{"formula": "Cd2PbBr6", "case": "sheet", "xc": "WC", "remark": "doubtful: it includes the strain energy of another functional's geometry", "enthalpy of mixing from the two-dimensional end members PbBr2 and CdBr2 of the same structure type [meV/atom]": 7.444}
{"formula": "MgO", "sg": "Fm-3m", "xc": "LAK", "calculated largest energy gap near the Fermi level [eV]": 6.014, "calculated energy gap between occupied and unoccupied states [eV]": 6.014, "measured": "band gap = 7.8 eV (direct)"}
{"formula": "Cr1 Ge1 Te3", "case": "neutral tellurium antisite on the chromium site (TeCr) in a sheet, 30-atom supercell", "xc": "HSE", "calculated largest energy gap near the Fermi level [eV]": 0.858, "net magnetic moment of the simulation cell (spin only) [μB]": 14, "max. atomic spin moment m_s [μB]": 3.276}
{"formula": "Pt2Ni2Pd", "sg": "Cm", "xc": "LDA", "average volume per atom [Å³/atom]": 12.9}
{"formula": "wurtzite CuI", "sg": "P63mc", "case": "(10-10) surface, 14.9 Å film", "xc": "GGA-PBE", "average nearest-neighbour interatomic distance [Å]": 2.600, "slab thickness between the outermost nuclei [Å]": 12.70, "minimum atomic pair distance r_min [Å]": 2.521}
{"formula": "Cd1 Cl1 Cs2 F3", "sg": "No. 71", "xc": "GGA-PBE", "average nearest-neighbor distance for fluorine atoms [Å]": 2.286}
{"formula": "Au1 Cu1 Sb2(10-10) surface", "sg": "No. 164", "case": "7.5-Å-thick slab", "xc": "GGA-PBE", "work function [eV]": 4.25}
{"formula": "Cd1 Mn1 Te2", "sg": "No. 156", "xc": "PBE+U", "remark": "not the ground state", "magnetic moment [μB/atom]": 1.25}
{"formula": "S1 Se1 Zn2", "sg": "No. 115", "xc": "r²SCAN", "ZnSe–ZnS mixing energy (F-43m endmembers as reference) [meV/atom]": 9.489}
{"formula": "As1 In2 Sb1(0 1 0) surface", "sg": "No. 8", "case": "6.7-Å-thick slab", "xc": "GGA-PBEsol", "calculated direct gap E_g,dir [eV]": 0.527, "measured": "InAs0.50Sb0.50 (alloy, zinc blende, F-43m): band gap = 0.11 eV (film, 5 K, magneto-infrared transmission)"}
{"formula": "C2 Hf1 Nb1", "sg": "No. 156", "case": "phosphorus on the carbon site (PC), 1-in-18 replacement", "xc": "GGA-PBEsol", "energy of substitution [eV]": 0.44}
{"formula": "Hf2 S6 Zr1", "sg": "No. 12", "case": "two-dimensional (2D) nanosheet, 1L nanosheet", "xc": "PBE+D3(BJ)", "average nearest-neighbour interatomic distance [Å]": 2.547, "vertical distance between the top and bottom atoms [Å]": 2.920, "unit cell dimension a [Å]": 3.628, "unit-cell parameter b [Å]": 18.84}
{"formula": "Co4 Si1 V1", "sg": "No. 26", "xc": "GGA-PBEsol", "average DOS within approximately ±0.4 eV of the Fermi level [states/eV per atom]": 0.903, "spin polarization P close to the Fermi level [%]": -11.04, "max. atomic spin moment m_s [μB]": 0.429}
{"formula": "fcc ruthenium metal(1 1 1) surface", "case": "6.5-Å-thick slab", "xc": "GGA-PBEsol", "average DOS within approximately ±0.2 eV of the Fermi level [states/eV per atom]": 0.967}
{"formula": "palladium ditelluride (PdTe2)", "case": "thin (10-10)-oriented layer, approximately 11 Å thick", "xc": "r²SCAN", "remark": "doubtful", "average DOS within approximately ±0.2 eV of the Fermi level [states/eV per atom]": 0.290}
{"formula": "In3 S1 Sb3 Se2 Te6", "case": "two-dimensional (2D) nanosheet", "xc": "BLYP", "remark": "doubtful: the cell and its end members may not have kept one structure", "enthalpy of mixing from the two-dimensional end members InSbSeTe2 and InSbSTe2 of the same structure type [meV/atom]": -0.685}